Calculated properties

Task: estimate the DFT (PBEsol) result for VW4NbC6 [P-6m2].
Answer: density of states within about 0.4 eV of the Fermi level 0.424 states/eV per atom, shear modulus (Hill average) 226.1 GPa, Young's modulus (Hill average) 562.0 GPa, elastic constant C11 629.8 GPa, elastic constant C12 237.8 GPa and elastic constant C13 167.4 GPa

Task: estimate the hybrid DFT (HSE06) result for NaCsS [P4_2/mmc].
Answer: formation energy -0.90 eV per atom

Q: What does DFT (PBEsol) give for AlGa2P2As [Imm2]?
A: The volume is 21.0 Å³ per atom.

Q: What does vdW-DF3-opt1 give for LiPF6 [Fm-3m]?
A: The lowest optical phonon at the zone centre (negative if imaginary) is -67.04 cm⁻¹.

Task: estimate the DFT (r2SCAN) result for Al6InN7 [R3m] ([0001] axis strained uniaxially by +1%).
Answer: volume 11.2 Å³ per atom

Task: estimate the DFT (PBEsol) result for Na3As-type Li3P (under an applied pressure of 6 GPa).
Answer: lowest optical phonon at the zone centre (negative if imaginary) 134.3 cm⁻¹

Task: estimate the HISS result for RuLu2LiO6 [P2_1/c].
Answer: theoretical band gap 3.20 eV

Q: What does hybrid DFT (HSE06) give for AuMoTa2 [Fm-3m]?
A: The lowest optical phonon at the zone centre (negative if imaginary) is 118.2 cm⁻¹.

Task: estimate the evGW0@r²SCAN result for Cd3LiRbO4 [Cm] (under uniaxial strain of +1% in the [010] direction, other dimensions fixed).
Answer: theoretical smallest direct gap 1.956 eV

Task: estimate the PET-OMat-S (machine-learned potential) result for Sc2Se3 [Immm] ([010] axis strained uniaxially by +0.5%).
Answer: volume 24.8 Å³ per atom

Q: What does DFT (LDA) give for Mg2Li2SbP [P4mm]?
A: The formation energy is -0.56 eV per atom.

Task: estimate the vdW-DF3-opt1 result for SnZnP2 [P-4m2] (biaxial ε_∥ = -2%, (001) plane).
Answer: energy relative to the unstrained cell 6.545 meV/atom and mean in-plane stress, positive in tension -2.373 GPa

Task: estimate the DFT (LDA) result for CuNCO [Cmcm].
Answer: volume 11.8 Å³ per atom

Task: estimate the DFT (r2SCAN) result for BaCuAs2 [Cmcm].
Answer: density 6.372 g/cm³, mean distance to the nearest neighbour 2.738 Å, lattice constant a 4.711 Å, lattice constant b 17.05 Å, lattice constant c 4.552 Å and mean distance from the Cu site to its 5 nearest neighbours 2.553 Å

Q: What does MACE-MPA-0 (machine-learned potential) give for GaRuMg [Pmmm] (biaxial ε_∥ = +2.4%, (100) plane)?
A: The lowest optical phonon at the zone centre (negative if imaginary) is 136.6 cm⁻¹.

Q: What does DFT (r2SCAN) give for Al3VNb2 [C2/m]?
A: The formation energy is -0.33 eV per atom.

Task: estimate the DFT (PBEsol) result for Ag2ZnGeSeTe3 [Cm].
Answer: density of states within about 0.2 eV of the Fermi level 0.134 states/eV per atom

Task: estimate the DFT (PBEsol) result for NiInF6 [R-3] ([0001] axis strained uniaxially by +3%).
Answer: theoretical band gap 0.00 eV

Q: What does hybrid DFT (HSE06) give for Rb2NaRhF6 [Fm-3m] (remark: without LO-TO splitting)?
A: The highest zone-center phonon is 549 cm⁻¹.

Task: estimate the hybrid DFT (HSE06) result for UAg2O4 [I4/mmm].
Answer: electron effective mass 0.54 electron masses

Task: estimate the PBE0@PBE result for LiKSe [P4/nmm] (under an applied pressure of 4.5 GPa).
Answer: theoretical smallest direct gap 4.984 eV

Task: estimate the r²SCAN+D3(BJ) result for BaLiSb [P4/nmm] (remark: doubtful: it includes the strain energy of another functional's geometry).
Answer: formation energy -1.15 eV per atom

Task: estimate the r²SCAN+D3(BJ) result for beta-TiBr3 [P63/mcm] (at 3 GPa) (remark: doubtful: the k-mesh, or the interpolation on it, may be too coarse).
Answer: density of states within about 0.2 eV of the Fermi level 0.625 states/eV per atom, spin polarisation near the Fermi level 55.55 % and largest spin moment on one atom 0.141 μB

Task: estimate the r²SCAN+SOC result for RhV4 [I4/m].
Answer: formation energy -0.30 eV per atom

Q: What does AM05 give for Ni2BaP2 [I4/mmm]?
A: The lowest optical phonon at the zone centre (negative if imaginary) is 107.0 cm⁻¹.

Q: What does DFT (r2SCAN) give for Sn2AgNi2 [P3m1]?
A: The resistivity from phonons at 300 K (in the basal plane) is 8.548 μΩ cm, the resistivity from phonons at 300 K (along c) is 17.68 μΩ cm, the electron-phonon coupling constant λ is 0.199 and the electrons' mean free path at 300 K is 14.20 nm.

Task: estimate the DFT (PBEsol) result for GaTi3 [Pmmn].
Answer: volume 15.8 Å³ per atom
In experiments on GaTi3 (P63/mmc), the volume is 16.54 Å³/atom (diffraction).

Q: What does DFT (r2SCAN) give for In2Al2NP2As [Pm]?
A: The formation energy is -0.52 eV per atom.

Q: What does DFT (r2SCAN) give for CdZn3Se3Te [R3m]?
A: The lowest optical phonon at the zone centre (negative if imaginary) is 31.23 cm⁻¹.

Q: What does DFT (r2SCAN) give for TaTlK2Se4 [I-42m] (biaxial ε_∥ = -2.4%, (001) plane)?
A: The lowest optical phonon at the zone centre (negative if imaginary) is 39.60 cm⁻¹, the mean electronic relative permittivity is 5.152, the long-wavelength refractive index (mean over directions) is 2.270 and the birefringence (extraordinary less ordinary index) is 0.349.

Q: What does hybrid DFT (HSE06) give for InPdTiMg [P4mm] (fixed MgTiCuIn cell)?
A: The density of states within about 0.2 eV of the Fermi level is 0.499 states/eV per atom and the mean Fermi velocity is 5.042 10⁵ m/s.

Q: What does DFT (PBEsol) give for Ta2CaO6 [P4/mmm] (fixed SrTa2O6 cell) (remark: doubtful)?
A: The birefringence (extraordinary less ordinary index) is 0.000.